| Formula | Symmetry | System | Functional | Result | expt. |
|---|---|---|---|---|---|
| orthorhombic KNO$_{2}$ | Imm2 | - | r2SCAN | cell volume per atom 18.4 Å³/atom | KNO2 (Cm): volume = 18.41 Å³/atom (diffraction) |
| cubic GaBiCs$_{2}$Br$_{6}$ | Fm$\bar{3}$m | - | r2SCAN+rVV10 | conduction-band density of states effective mass 0.83 m₀; m*$_{e}$ along the lightest axis 0.27 m₀; electron effective mass in the heaviest direction 0.27 m₀; interband spacing to the next-higher band at the electron band edge 0.00 eV; m*$_{DOS}$,h 0.07 m₀; smallest principal effective mass of holes 0.07 m₀ | - |
| tetragonal BiSrI | P4/nmm | - | r2SCAN, for the best-conducting or the mean polarisation | lowest plasmon resonance energy (max-conductivity or avg. polarization) 2.54 eV | - |
| monoclinic Ti$_{3}$O$_{5}$ | C2/m | - | r2SCAN+rVV10, from the optical spectrum | Drude plasma frequency 3.72 eV | - |
| orthorhombic PtPdMg | Cmmm | - | r2SCAN | cell volume per atom 15.3 Å³/atom | - |
| triclinic CsTl$_{7}$Te$_{4}$O$_{12}$ | P1 | - | the Bethe-Salpeter equation (on r2SCAN's bands) | Bethe-Salpeter binding energy E$_{b}$ of the first singlet exciton 0.374 eV; energy spacing from the lowest singlet exciton (S$_{1}$) to the first nondark one 0.000 meV; exciton singlet–triplet splitting 81.6 meV | - |
| tetragonal Ba$_{2}$TlNaTe$_{4}$ | I$\bar{4}$2m | - | r2SCAN, of the electrons alone | refractive index n 2.857; birefringence Δn 0.013 | - |
| cubic TcNb$_{3}$H$_{8}$ | Pm$\bar{3}$m | - | linear response in PBEsol | λ 0.42 | - |
| hexagonal NiLi$_{2}$N | P6/mmm | - | PBEsol | mass per unit volume 3.38 g/cm3; DOS at E$_{F}$ 0.32 per eV per atom | - |
| cubic NiFeTi$_{2}$ | Fm$\bar{3}$m | - | PBE | cell volume per atom 13.3 Å³/atom | - |
| In2SiF6 | C2/m | - | r2SCAN+rVV10 | cell volume per atom 15.0 Å³/atom | - |
| AlB2-type MgB$_{2}$ | P6/mmm | - | PBEsol | electrical resistivity of a square nanowire 8 nm wide at 300 K 16.4 micro-ohm cm | - |
| hexagonal ScLuS$_{2}$ | P6$_{3}$/mmc | - | anisotropic Eliashberg theory in PBEsol | anisotropic Eliashberg T$_{c}$ 0.0 K | - |
| ZrCuSiAs-type LaZnAsO | P4/nmm | - | HSE06 | theoretical band gap E$_{g}$ 1.31 eV | band gap = 1.5 eV (tetragonal ZrCuSiAs-type, quoted from earlier work) |
| hexagonal YHSe | P6$_{3}$/mmc | carriers: holes | PBEsol, with HSE06's band energies | relative contribution of acoustic modes to the resistivity of holes, to the nearest 5% 0.0 %; hole DOS effective mass from the HSE06 band structure 0.39 m₀ | - |
| cubic Ga$_{4}$GeS$_{4}$ | Pa$\bar{3}$ | - | r2SCAN, of the electrons alone, at long wavelengths | refractive index n 2.734; birefringence Δn 0.000 | - |
| Li2PtH4 | P42/mnm | - | r2SCAN+rVV10 | cell volume per atom 9.2 Å³/atom | - |
| tetragonal PtNiGe | P4/nmm | - | r2SCAN | mass per unit volume 13.31 g/cm3; formation energy with respect to competing phases -15 meV atom⁻¹; cohesive energy 5.11 eV atom⁻¹; DOS at E$_{F}$ 0.13 per eV per atom | - |
| MS2-LiB | P6$_{3}$/mmc | - | r2SCAN+rVV10 | cell volume per atom 11.1 Å³/atom | - |
| trigonal Pt$_{2}$B | P$\bar{3}$m1 | - | r2SCAN+rVV10 | cell volume per atom 13.0 Å³/atom | - |
| monoclinic LiPS$_{4}$ | C2/m | - | r2SCAN | cell volume per atom 24.8 Å³/atom | - |
| tetragonal InLi$_{2}$NaP$_{2}$ | I$\bar{4}$2d | - | DD-r2SCANH with spin-orbit coupling | theoretical band gap E$_{g}$ 2.33 eV | - |
| monoclinic UO$_{5}$S | P2$_{1}$/m | - | r2SCAN | high-frequency dielectric constant ε$_{∞}$ 3.18; lowest optical phonon frequency 34 cm⁻¹; highest optical phonon frequency for q → 0 including the nonanalytic term 1030 cm⁻¹; width of the negative-permittivity region between 770 and 1250 cm⁻¹ 0 cm⁻¹ | - |
| LiCu5Be(BF4)F12 | P-1 | - | r2SCAN+rVV10 | mass per unit volume 4.12 g/cm3; formation energy with respect to competing phases 29 meV atom⁻¹; cohesive energy 4.32 eV atom⁻¹ | - |
| rhombohedral GaAcF$_{6}$ | R$\bar{3}$m | - | r2SCAN+rVV10 | net magnetic moment μ 0.00 μ_B/atom | - |
| Sr6MgCd | P4/mmm | wavelength: 633, thickness: 10 | r2SCAN | lowest of the three principal plasma energies 3.25 eV; power reflection coefficient at 633 nm 70 %; plasmonic quality factor −ε$_{1}$/ε$_{2}$ at 633 nm 1.45; lightness index L* 83; a* (+ red, − green) 3; b* component in CIE L*a*b* color space 14 | - |
| triclinic In$_{3}$Ba$_{2}$KBr$_{8}$ | P1 | - | r2SCAN+rVV10 | formation energy per atom -1.67 eV atom⁻¹ | - |
| triclinic Bi$_{2}$Pb$_{5}$O$_{4}$F$_{8}$ | P$\bar{1}$ | - | r2SCAN, of the electrons alone, at long wavelengths | birefringence Δn 0.129; refractive index n 1.984 | - |
| orthorhombic BiNaS$_{2}$ | Cccm | - | r2SCAN+rVV10 | effective hole mass m$_{h}$* along the direction of largest mass 4.21 m₀; separation ΔE between the top valence band and the next lower band at the hole band edge 0.40 eV; smallest splitting between the lowest and next conduction bands near the conduction band minimum 0.03 eV; smallest separation ΔE$_{min}$ to the next band for near-edge hole states 0.32 eV; max(⟨m$_{e}$*⟩, ⟨m$_{h}$*⟩) 0.25 m₀ | - |
| orthorhombic Zn$_{7}$Ni$_{5}$ | Pmmm | - | r2SCAN | formation energy per atom -0.20 eV atom⁻¹ | - |
| corderoite (Hg$_{3}$S$_{2}$Cl$_{2}$) | I2$_{1}$3 | - | r2SCAN | effective hole mass m$_{h}$* along the direction of largest mass 2.605 m₀; separation ΔE between the top valence band and the next lower band at the hole band edge 0.06 eV | - |
| ScZrCd | I4mm | - | PBEsol | room-temperature resistivity 39.4 micro-ohm cm | - |